Computed values

With DFT-LDA, we obtain for AuCu3-type YSn3 in Pm-3m (on the lattice of YPb3) a longitudinal speed of sound in a polycrystal of 2.955 km/s, a transverse speed of sound in a polycrystal of 1.352 km/s and an elastic Debye temperature of 151.2 K. Experimentally, unstrained YSn3 (Pm-3m) has a Debye temperature of 210 K (calorimetric).
Calculations on MgZnSe2 in P3m1 (+1% strain along [1-100], no Poisson relaxation) with HSE06+SOC yield a calculated band gap of 2.44 eV.
Calculations on Ta2O5 (tantala) in Cmmm (uniaxially strained by +1% along [010]) with HSE06@PBE yield a calculated band gap of 3.98 eV. Measurements on unstrained Ta2O5 (phase not stated) find a band gap of 4.2 eV (300 K).
With GGA-PBE, we obtain for Ni (nickel) a bulk modulus of 192 GPa. As measured, it has a bulk modulus of 186 GPa (isothermal).
Calculations on YSc2In2N5 in R-3m (uniaxially strained by +1% along [1-100]) with GGA-PBEsol yield a calculated smallest direct gap of 1.736 eV.
Calculations on a 2D sheet of SnCdSe2 (uniaxial ε = +0.75% along the shortest lattice translation) with HSE06@PBE yield a calculated smallest direct gap of 2.307 eV.
With GGA-PBE, we obtain for CoB (cobalt monoboride) in Cmcm (uniaxially strained by +2.4% along [100]) a volume of 7.9 Å³/atom. In the lab, unstrained CoB (Pnma) shows a volume of 7.86 Å³/atom (diffraction).
Calculations on Sr2RhO4 (distrontium rhodate) in I4/mmm (external pressure of 5 GPa) with GGA-PBE yield a calculated band gap of 0.00 eV.
Calculations on GaSbO4 (gallium antimonate) in P3121 with SevenNet-0 (machine-learned potential) yield a bulk modulus of 25 GPa.
Calculations on beta-dipotassium carbonate in C2/c with r2SCAN+D3(BJ) yield a mean electron mass of 0.60 m_e.
Calculations on Ge4SeSTe2 in P2/m with GGA-PBEsol yield a density of 5.958 g/cm³, a mean distance to the nearest neighbour of 2.788 Å, a lattice constant a of 6.931 Å, a lattice constant b of 4.024 Å, a lattice constant c of 6.966 Å and a β of the conventional cell of 109.6 °.
With GW (G0W0@PBE), we obtain for MoSTe in R3m a calculated smallest direct gap of 1.614 eV.
With GGA-PBEsol, we obtain for a 2D sheet of WSTe (remark: doubtful) an ionization energy of 4.33 eV.
With GGA-PBEsol, we obtain for VNb2TaSe8 in Cmmm (remark: doubtful: it includes the strain energy of another functional's geometry) an energy of formation of -0.61 eV/atom.
With GGA-PBEsol, we obtain for Ru2NiGe2Si in P3m1 (at 3 GPa) a change in volume of -1.320 %.
With PBE+U, we obtain for SrMn3Pt4O12 in Im-3 a volume of 11.7 Å³/atom.
Calculations on AgInO2 (silver indium oxide) in R-3m (constrained to the NaInO2 lattice) with GGA-PBEsol (remark: doubtful) yield a density of states within about 0.2 eV of the Fermi level of 0.104 states/eV per atom.
Calculations on a sheet of HfZrSnSe6 (+4.5% biaxial strain in its plane) with GGA-PBE yield a calculated band gap of 0.66 eV.
With WC, we obtain for TiVO4 in I-4m2 (started as I-4m2) a density of states within about 0.2 eV of the Fermi level of 0.546 states/eV per atom, a spin polarisation near the Fermi level of 93.55 % and a largest spin moment on one atom of 0.943 μB.
Calculations on HfN (hafnium mononitride) in F-43m (-1.2% (001) biaxial strain) with GGA-PBEsol yield a volume of 14.2 Å³/atom. As measured, unstrained HfN (Fm-3m) has a volume of 11.53 Å³/atom (diffraction).
Calculations on GeSiN2O in Cc with DFT-LDA yield a lattice constant a of 9.096 Å, a lattice constant b of 5.611 Å, a lattice constant c of 4.963 Å, a density of 3.795 g/cm³, a mean distance to the nearest neighbour of 1.690 Å and a β of the conventional cell of 90.72 °.
With PET-OMAD-S (machine-learned potential), we obtain for Cd2HgZnS4 in P3m1 (-1.6% (0001) biaxial strain) an energy relative to the unstrained cell of 3.516 meV/atom and a mean in-plane stress, positive in tension of -1.527 GPa.
With GGA-PBE, we obtain for SrScCu10 in P6/mmm (at 8 GPa) a change in volume of -6.807 %.
With LDA+SOC, we obtain for a 2D sheet of WMoS4 (+1.5% in-plane biaxial strain) an electron affinity of 4.51 eV.